DFT results

At the r2SCAN+U level, Sr4Mn2O7 (P2_1/c) shows a Mn 3d PDOS per atom integrated over occupied states of 5.0, a centre of gravity of the occupied Mn 3d states with respect to the top of the valence band of -3.32 eV, an O 2p PDOS per atom integrated over occupied states of 5.2 and a centre of gravity of the occupied O 2p states with respect to the top of the valence band of -2.24 eV. At the r2SCAN meta-GGA level, vlodavetsite (Ca2Al(SO4)2ClF2·4H2O) shows a Cl NQCC (absolute value) of 6.86 MHz, a highest-frequency Cl NQR line of 3.43 MHz, a Vzz(F) of 7.33 ×10²¹ V/m² and an asymmetry parameter of the electric field gradient at F of 0.00. According to r2SCAN+rVV10, SrLaO2I (Cmcm) has an I 5p PDOS per atom integrated over occupied states of 5.5 and a centre of gravity of the occupied I 5p states with respect to the top of the valence band of -1.76 eV. According to r2SCAN meta-GGA, Y6Co2In (Immm) has a NN Co–Co separation of 2.16 Å, an Y–Co nearest-neighbor distance of 2.83 Å and an Y–In nearest-neighbor distance of 3.08 Å. At the HSE06 hybrid DFT level, BaIn2P2 (R-3m) shows a calculated direct band gap of 0.70 eV and a calculated fundamental gap including spin–orbit effects of 0.70 eV. At the r2SCAN meta-GGA level, Ca3SiO4Cl2 (P21/c) shows a volume of 16.4 Å³ per atom. Experimentally, it has a volume of 17.48 Å³/atom (diffraction). At the r2SCAN+rVV10 level, BaSc2Bi2 (I4/mmm) shows a magnetization of 0.14 T and a spin polarization at the Fermi level of 59 %. According to r2SCAN meta-GGA, Hf4Zn (I4/mmm) has a density of states at the Fermi energy including spin-orbit interaction of 1.01 per eV per atom and an E_coh (SOC) of 5.19 eV atom⁻¹. At the r2SCAN meta-GGA level, Li2MgPt2O6 (C2/m) shows a volume of 10.5 Å³ per atom. According to r2SCAN meta-GGA, Sc3Zr2N4 (C2/m) has a ⟨V_Bader⟩(Sc) of 9.5 Å^3, a ⟨V_Bader⟩(Zr) of 17.0 Å^3 and a ⟨V_Bader⟩(N) of 13.7 Å^3. At the r2SCAN+rVV10 level, C11H17N5S2 (P-1) shows a ⟨V_Bader⟩(C) of 8.9 Å^3, a ⟨V_Bader⟩(H) of 6.5 Å^3, a ⟨V_Bader⟩(N) of 14.4 Å^3 and a ⟨V_Bader⟩(S) of 25.0 Å^3. At the r2SCAN+U level, CeYAl2O6 (Imm2) shows a magnetization of 0.11 T. According to r2SCAN+rVV10, Na3Sr2EuBiP2 (Amm2) has a me* of 0.23 m0. According to r2SCAN+U, EuCoP2O7 (P-1) has an E above hull of 15 meV/atom and a mass per unit volume of 4.92 g/cc. At the r2SCAN+rVV10 level, CdIn2Se4 (I-42m) shows a Vzz(Cd) of 0.66 ×10²¹ V/m², an asymmetry parameter of the electric field gradient at Cd of 0.00, a Vzz(In) of -0.49 ×10²¹ V/m², an asymmetry parameter of the electric field gradient at In of 0.00, an In NQCC (absolute value) of 9.12 MHz and a highest-frequency In NQR line of 1.52 MHz. According to r2SCAN+U+rVV10, Cs2CrI2Cl2 (Cmce) has a valence-band effective DOS at 300 K of 3.2e+20 cm⁻³, a spacing between the uppermost valence band and the next one of like spin of 0.00 eV and a magnitude of the VBM offset between spin channels of 0.92 eV. At the r2SCAN+rVV10 shifted to the HSE06 gap level, TlTbS2 (R-3m) shows a n(0) of 2.58, an ε∞ of 6.68, a real refractive index (589 nm) of 2.76, a Δn(λ → ∞) of 0.072, an optical anisotropy Δn (589 nm) of 0.090 and an optical absorption edge at 1 μm⁻¹ (direct transitions only) of 3.21 eV. According to r2SCAN+rVV10, C10H6Br6HgN2 (C2/m) has a m*h,∥c of 0.49 m0. At the r2SCAN+rVV10 level, Cs3La2ErTe6 (C2/m) shows a me* of 0.54 m0. According to r2SCAN+rVV10, Cs2MnS2 (Ibam) has a me*[001] of 0.62 m0, an electron effective mass along [010] of 0.78 m0 and a me*[100] of 1.3 m0. According to r2SCAN+rVV10, Pu2Cl8F (P-1) has a Pu 6d PDOS per atom integrated over occupied states of 1.5, a centre of gravity of the occupied Pu 6d states with respect to the top of the valence band of -2.73 eV, a Pu 5f PDOS per atom integrated over occupied states of 4.8, a centre of gravity of the occupied Pu 5f states with respect to the top of the valence band of -1.23 eV, a Cl 3p PDOS per atom integrated over occupied states of 5.2 and a centre of gravity of the occupied Cl 3p states with respect to the top of the valence band of -1.75 eV. According to r2SCAN meta-GGA, LaZrGa3 (Cmcm) has a NN Ga–Ga separation of 2.42 Å, a Zr–Ga nearest-neighbor distance of 2.77 Å and a La–Ga nearest-neighbor distance of 3.19 Å. According to r2SCAN+U+rVV10, BaAgMnCl6 (P-31c) has a volume of 25.7 Å³ per atom. According to r2SCAN meta-GGA, Ca3Co2Cu2P4 (P-3m1) has a Co 3d PDOS per atom integrated over occupied states of 7.9, an occupied Co 3d band center relative to the Fermi level of -2.03 eV, a Cu 3d PDOS per atom integrated over occupied states of 9.8, an occupied Cu 3d band center relative to the Fermi level of -3.66 eV, a P 3p PDOS per atom integrated over occupied states of 4.4 and an occupied P 3p band center relative to the Fermi level of -3.62 eV. According to r2SCAN meta-GGA, Hf5P6 (C2/m) has an optical absorption per unit volume of a small spherical particle in water between 400 and 700 nm of 14 μm²/μm³ and an optical absorption per unit volume of a small spherical particle in water between 700 and 1350 nm of 9.9 μm²/μm³. At the r2SCAN+U level, Ag2CuNiF6 (P2_1/c) shows an elastic stiffness C46 of 1.3 GPa. According to r2SCAN+rVV10, CsCuAm2S4 (Cmcm) has a formation energy of -1.68 eV atom⁻¹. According to r2SCAN meta-GGA, LaNi2B (P6_222) has a Drude plasma frequency of 2.48 eV, an rms Fermi velocity ⟨v_F²⟩^(1/2) of 2.63 ×10⁵ m/s, a ρ0 × λ of 22.9 ×10⁻¹⁶ Ω m², a minimum unscreened plasma frequency of 2.34 eV, a highest plasma frequency ωp in any direction of 2.75 eV and a figure of merit ρλ along the optimal transport axis of 18.3 ×10⁻¹⁶ Ω m². At the r2SCAN meta-GGA level, YZr11 (P6/mmm) (remark: metallic, and in good metals electrons carry most of the heat) shows a ratio of bulk modulus to shear modulus of 2.47, a speed of longitudinal sound waves of 4.51 km s⁻¹, a S-wave velocity VS of 2.31 km s⁻¹, a mean sound velocity vm of 2.59 km s⁻¹, a Debye temperature θD of 267 K and a lower limit of lattice thermal conductivity of 0.61 W m⁻¹ K⁻¹. According to r2SCAN+U+rVV10 shifted to the HSE06 gap, Cs2NiI4 (Cmmm) has a n (E ∥ a, λ = 589 nm) of 2.14, a refractive index along the b axis at 589 nm of 2.11 and a refractive index for 589 nm light polarised parallel to the c-axis of 1.75. At the r2SCAN with spin–orbit coupling level, Ac2CoFeO6 (P4/mmm) shows a MAE per unit volume of 0.046 MJ/m³ and a MAE of 0.035 meV per magnetic atom. At the r2SCAN meta-GGA level, Ag8SiS6 (Pmn2_1) shows an effective mass of holes in the b direction of 1.2 m0, a m*h,∥c of 1.6 m0 and a hole effective mass along [100] of 3.4 m0.